r2SCAN meta-GGA gives Li4AgF5 [R-3m] an average volume per atom of 9.1 Å3/atom.
the RPA on a second structure type (on r2SCAN's orbitals) predicts that ZrAuIn [F-43m] has a RPA relative energy of the ZrBeSi-type structure of 37 meV atom⁻¹.
r2SCAN+rVV10 predicts that Mg2Al2Te2S3 [P-3m1] has a rigidity modulus of 22 GPa and a Young's modulus of 54 GPa.
r2SCAN meta-GGA gives the (21-31) surface of beta-Nb2N [P-31m] a surface energy of 2.68 J m-2.
HSE06 hybrid DFT gives orthorhombic lutetium chromite a magnetic moment per atom of 0.00 μ_B/atom.
r2SCAN+rVV10 predicts that LiIn2AsS2 [I-4m2] has a theoretical E_gap of 1.14 eV.
r2SCAN meta-GGA predicts that La4Ge2Bi [I-42d] has a formation energy per atom of -1.02 eV atom⁻¹.
G0W0 from HSE06 with spin-orbit coupling gives CaZn2As2 [P-3m1] an E_inv (G0W0, negative for inverted bands) of 1.58 eV and a G0W0 class margin of 1.58 eV.
r2SCAN meta-GGA gives Sr2(CN2)Br2 [C2/m] a rigidity modulus of 17 GPa and a Young's modulus of 44 GPa.
r2SCAN meta-GGA predicts that V5Ge4 [Pnma] has an average volume per atom of 14.6 Å3/atom.
r2SCAN meta-GGA predicts that CrO2 [Pnma] has a largest local moment of 1.80 Bohr magnetons, a μ0M of 0.75 T and an energetic preference for ferromagnetism over the lowest-lying alternative ordering of 54 meV per magnetic atom. Experiment gives CrO2 (rutile, P42/mnm) a saturation magnetisation of 0.616 T.
r2SCAN meta-GGA predicts that MnFeGa [P63/mmc] has an average volume per atom of 13.3 Å3/atom.
HSE06 hybrid DFT gives Zn3MnS4 [P3m1] a theoretical minimum vertical gap between the valence and conduction bands of 3.40 eV.
r2SCAN meta-GGA gives Ir4Si5 [P21/m] a magnetic moment per atom of 0.00 μ_B/atom.
HSE06 hybrid DFT gives NaZn2GaSe4 [I-4] a theoretical minimum vertical gap between the valence and conduction bands of 2.15 eV and a theoretical Eg (with SOC) of 2.02 eV.
r2SCAN+rVV10 predicts that Bi2InSe4I [C2/m] has a crystallographic density Dx of 7.02 g/cm³, an energy above the convex hull of competing phases of 3 meV atom⁻¹ and an E_coh of 3.03 eV atom⁻¹.
r2SCAN meta-GGA gives a (110) slab of MgGa [I4_1/a] an E_vac − EF of 3.80 eV.
r2SCAN meta-GGA gives the (113) surface of ThHg2Sn [P4/mmm] an E_vac − EF of 3.66 eV.
r2SCAN meta-GGA gives a (011) slab of trinickel boride [Pnma] (non-spin-polarized) an E_vac − EF of 4.80 eV.
r2SCAN+rVV10 gives AgMgGaSe3 [Cm] a formation energy per atom of -0.80 eV atom⁻¹.
a learned potential, quasi-harmonic to first order, on a structure that the potential relaxed and DFT didn't gives spinel zinc indate an orientationally averaged coefficient of linear thermal expansion α at 300 K from a machine-learned interatomic potential of 5.8 ppm/°C, a mean linear thermal expansion coefficient from 300 to 1000 K predicted by a machine-learning potential of 7.1 ppm/°C, a mean Grüneisen constant at 300 K using a machine-learned force field of 1.07, a (∂P/∂T)_V at 300 K from a machine-learned interatomic potential of 2.79 MPa/K, a MLIP-predicted coefficient of thermal expansion αa at 300 K of 5.8 ppm/°C and a linear thermal expansion coefficient along the b axis at 300 K from a machine-learned potential of 5.8 ppm/°C.
r2SCAN meta-GGA predicts that Ba3Ti3O8 [P4/mmm] has a crystallographic density Dx of 5.85 g/cm³ and an E_coh of 6.31 eV atom⁻¹.
HSE06 hybrid DFT predicts that TbWB4 [Pbam] (remark: 4f levels left out) has a theoretical minimum vertical gap between the valence and conduction bands of 0.53 eV and a theoretical Eg (with SOC) of 0.37 eV.
r2SCAN meta-GGA predicts that Cu2GeTe2Se [Cc] has a crystallographic density Dx of 5.86 g/cm³, an energy above the convex hull of competing phases of 40 meV atom⁻¹ and a total DOS at the Fermi energy of 0.13 per eV per atom.
r2SCAN meta-GGA predicts that Sc4GeTe2 [I-42d] has an average volume per atom of 22.2 Å3/atom.
r2SCAN meta-GGA predicts that SrV2H6 [P6/mmm] has a largest local moment of 1.32 Bohr magnetons, a μ0M of 0.00 T and an energetic preference for ferromagnetism over the lowest-lying alternative ordering of -214 meV per magnetic atom.
r2SCAN meta-GGA predicts that cubic indium(III) arsenide [F-43m] has a bulk modulus B of 57 GPa. In experiments on it, the bulk modulus is 57.9 GPa (zincblende).
r2SCAN meta-GGA gives a (110) slab of zinc-blende gallium(III) nitride a surface energy of 2.02 J m-2.
HSE06 hybrid DFT gives wolframite indium orthotantalate a theoretical E_gap of 5.32 eV.
HSE06 hybrid DFT gives orthorhombic SiAs2 [Pbam] a theoretical minimum vertical gap between the valence and conduction bands of 1.63 eV.
G0W0 from HSE06 predicts that manganese(IV) oxide [I4/m] has a minimum spin-conserving direct band gap (HSE06+G0W0) of 3.31 eV, a CBM exchange splitting (G0W0, HSE06 starting point) of 0.00 eV, a G₀W₀(HSE06) fundamental gap of 3.22 eV and a splitting between majority- and minority-spin valence band edges in HSE06-based G0W0 of 0.00 eV. Measurements on it find a band gap of 1.3 eV (α).
r2SCAN meta-GGA predicts that Ca5Cu6O12 [P2/c] has an average volume per atom of 12.2 Å3/atom. As measured, Ca5Cu6O12 (P2/c) has a volume of 12.23 Å³/atom (diffraction).